Lattice constant a: calculated and measured

Hg2GeSe4 (I-4). Calculations give 5.626 Å with LDA and 5.76 Å with r²SCAN. Experiment gives 5.678 Å (low-temperature tetragonal).

CuSe2 (Pa-3). Calculations give 5.987 Å with LDA, 6.049 Å with PBEsol and 6.176 Å with PBE. Measurements give 6.123 Å (pyrite, synthesized under high pressure) and 6.116 Å (krutaite).

C14 HfAl2 (P63/mmc). Calculations give 5.254 Å with PBE, 5.236 Å with PBE0 and 5.166 Å with LDA. Measurements give 5.25 Å, 5.23 Å (Zn2Mg type) and 5.244 Å (MgZn2 type (C14)).

Ca2H3Br (P-3m1). Calculations give 3.903 Å with HSE06 and 3.894 Å with r²SCAN. Experiment gives 3.914 Å (cell quoted from ICSD entry 420928).